Bi2S3 [#159], (0001) in-plane biaxial strain of +1.6% by HSE06 → mean atomic volume 28 Å³ per atom; vs experiment: unstrained Bi2S3 (Pnma): volume = 25.35 Å³/atom (diffraction)
LiCaCl3 [#36] by HSE06+D3(BJ) → theoretical band-gap energy 6.9 eV